Mg3STe2 in P-3m1, +2% biaxial strain in the (10-10) plane; PET-OMAD-S+D3(BJ) (machine-learned potential); volume: 22.4 Å³ per atom
Si3Ge2Sn in I-4m2; HSE06 hybrid DFT; calculated band gap: 0.75 eV
MgCdZn2S4 in I-42m; HSE06+BSE; refractive index at 589 nm with excitons: 2.478
InMnSn in P4/nmm; DFT (PBEsol); volume: 20.1 Å³ per atom
Cs2VI3F in Immm, +3% uniaxial strain along [010]; HSE06 hybrid DFT (remark: without LO-TO splitting); highest zone-center phonon: 262 cm⁻¹
ZrMoW4 in F-43m; DFT (PBEsol); density of states within about 0.2 eV of the Fermi level: 1.166 states/eV per atom; shear modulus (Hill average): 77.18 GPa; Young's modulus (Hill average): 209.9 GPa; elastic constant C11: 328.8 GPa; elastic constant C12: 210.0 GPa; elastic constant C44: 91.92 GPa
Sn3Pb3C4Ge2 in Cm; rev-vdW-DF2 (remark: doubtful: it includes the strain energy of another functional's geometry); energy of mixing from Pb3C2Ge and Sn3C2Ge in the Imm2 structure: 2.618 meV/atom
BCl in P4_2/nmc, at 1.5 GPa; DFT-LDA (remark: without LO-TO splitting); highest zone-center phonon: 1410 cm⁻¹; vs expt.: BCl (P42/nmc) at ambient pressure: highest zone-centre phonon 1302 cm⁻¹ (Raman and infrared spectroscopy)